DFT results

rVV10 run on SnSe₂ (stannic selenide) [R-3m, No. 166], 3 GPa finished: cell volume per atom = 26 Å^3/atom [experiment: SnSe2 (P-3m1) at ambient pressure: volume 25.64 Å³/atom (diffraction)]
GGA-PBEsol run on Pb₄SSe₂Te [P4/mmm, No. 123] finished: cell volume per atom = 29 Å^3/atom
GGA-PBEsol run on IrSi₂ [P-62m, No. 189] finished: cell volume per atom = 14 Å^3/atom
TPSS run on AgAl₃Sc₄ [Pmmm, No. 47] finished: cell volume per atom = 19 Å^3/atom
r²SCAN run on C₂Nb₂Ti [Immm, No. 71] finished: cell volume per atom = 13 Å^3/atom
PET-OMat-S (machine-learned potential) run on Co2AuSn2 [P3m1], at 3 GPa finished: cell volume per atom = 17 Å^3/atom
CHGNet 0.3.0 (machine-learned potential) run on Cu2In [C2/c], +1.2% biaxial strain in the (010) plane finished: cell volume per atom = 15 Å^3/atom
HSE06+D3(BJ) run on TiNBr [R-3m] finished: cell volume per atom = 15 Å^3/atom [experiment: TiNBr (Pmmn): volume 18.26 Å³/atom (diffraction)]
GGA-PBEsol run on Ca2In3GaTe8 [Pm], +1.2% biaxial strain in the (010) plane finished: cell volume per atom = 33 Å^3/atom
CHGNet 0.3.0 (machine-learned potential) run on FeO (iron monoxide) [P4₂/mmc, No. 131] (remark: not the ground state) finished: cell volume per atom = 13 Å^3/atom [experiment: FeO (R-3m): volume 10.07 Å³/atom (8 K, diffraction)]
BEEF-vdW run on MgNOSc [Pmma, No. 51] finished: cell volume per atom = 13 Å^3/atom
SevenNet-0 (machine-learned potential) run on Nb₂Ta [P4/mmm, No. 123] finished: cell volume per atom = 18 Å^3/atom
HSE run on La₃MgO [Pm-3m, No. 221] finished: cell volume per atom = 27 Å^3/atom
PBEsol+D4 run on KO₂Tl [R-3m, No. 166] finished: cell volume per atom = 15 Å^3/atom
r²SCAN run on InN₂Sc [Pmmn, No. 59] finished: cell volume per atom = 12 Å^3/atom
AM05 run on CdMgS₂ [Cm, No. 8] finished: cell volume per atom = 24 Å^3/atom